DFT results

compound  symmetry  observed  method  atomic volume [Å^3/atom]
BiNbO₄  Cmc2₁  BiNbO4 (P-1): volume 13.55 Å³/atom (diffraction)  PET-OMAD-S (machine-learned potential)  13.8